Simulation summary

ZrTa2C3 (Immm, #71) was studied in r2SCAN, from the optical spectrum, where its plasma frequency of the conduction electrons equals 6.79 eV.

ilmenite-type CoTiO3 was studied in r2SCAN+U, where its maximum local moment m_max equals 2.59 μ_B, its saturation magnetisation μ_0M_s equals 0.00 T and its energetic preference for ferromagnetism over the lowest-lying alternative ordering equals -3 meV per magnetic atom. When it is measured, the ordered moment is 3.08 μB (ilmenite, for Co, 1.5 K, neutron powder diffraction).

Sb3Se2 (R-3m, #166) was studied in r2SCAN+rVV10, where its cell volume per atom equals 27.7 Å3/atom.

Within r2SCAN, SrRhP (P213, #198) is found to have a √⟨v_F²⟩ of 4.70 10⁵ m/s, a plasma frequency along the a axis of 2.43 eV, an intraband plasma frequency for b-axis polarisation of 2.43 eV and a plasma frequency along the c axis of 2.43 eV.

ZnBeSe2 (I-42d) was studied in at 0 K, r2SCAN, where its largest clamped electro-optic coefficient equals 1.23 pm/V, its maximum ratio of clamped n³r to the dielectric constant in the field direction equals 2.12 pm/V and its n³r^S in the optimum orientation equals 18.23 pm/V.

Within Boltzmann equation in r2SCAN+rVV10, In5SnSb3Te (C2221) (temperature: 300) is found to have a κ_l,avg (300 K, phonon BTE, r2SCAN) of 5.07 W/(m K), a κ_lat along the lowest-conductivity axis (T = 300 K, r2SCAN+rVV10) of 4.37 W/(m K), a ratio of the largest to the smallest principal lattice thermal conductivity at room temperature in r2SCAN with van der Waals interactions of 1.28 and a mode-averaged phonon linewidth normalized by frequency at room temperature in r2SCAN with van der Waals corrections of 1.4 %.

Within r2SCAN, the (510) surface of Fe8Si (C2/m) is found to have an E_surf of 2.54 J/m2.

Within r2SCAN, of the electrons alone, at long wavelengths, RbBiO2 (C2/c, #15) is found to have a birefringence δ of 0.319 and an index of refraction (n) of 1.923.